Compound & Space group & System & Theory & V/N [A^3/atom] & measured \\
\hline
Hf4AuC2S & P-6m2 & - & DFT-r2SCAN & 15.6 & - \\
Li-Ca-Ru-Ga compound Li$_3$CaRu$_2$Ga$_6$ & R3m, #160 & - & DFT-PBEsol & 16.6 & - \\
TaPt & P4/nmm & - & optB88-vdW & 17.0 & - \\
CdZn3STe3 & R3m & - & DFT (LDA) & 26.4 & - \\
Sc$_4$AsP$_2$Bi & P2/m, #10 & - & SCAN+rVV10 & 20.8 & - \\
NaAgGa$_2$S$_2$Te$_2$ & C2, #5 & - & DFT-r2SCAN & 26.3 & - \\
Y-Sc-Cu-Ga compound YScCu$_2$Ga$_2$ & P-3m1, #164 & - & r2SCAN+SOC & 17.8 & - \\
ZrPt3Si2 & P6/mmm & - & AM05 & 15.9 & - \\
Cu3Al5 & Cmm2 & - & EAM (force field) & 15.1 & - \\
beta-silicon nitride & P6$_3$/m, #176 & P = 9 GPa & PET-MAD-S 1.6 (machine-learned potential) & 10.0 & Si3N4 (P63/m) at ambient pressure: volume 10.40 Å³/atom (295 K, diffraction) \\
PtZnIn2 & P63/mmc & - & DFT-HSE06 & 19.3 & - \\
ordered Ga$_{0.5}$In$_{0.5}$S$_{0.5}$Se$_{0.5}$ & R3m, #160 & - & PET-OMat-S (machine-learned potential) & 23.6 & - \\
Ta8AlGaGe2 & P422 & -2.4% biaxial strain in the (001) plane & HISS+SOC & 16.2 & - \\
NbRu2Ni & P4/mmm & - & AM05 & 13.5 & - \\
silicon & C2/m, #12 & (001)-plane biaxial strain: +3% & DFT-r2SCAN & 21.8 & unstrained Si (Fd-3m): volume 20.02 Å³/atom (298 K, diffraction) \\
Nb-Pt compound NbPt & P4/mmm, #123 & - & PET-OMat-S (machine-learned potential) & 16.5 & - \\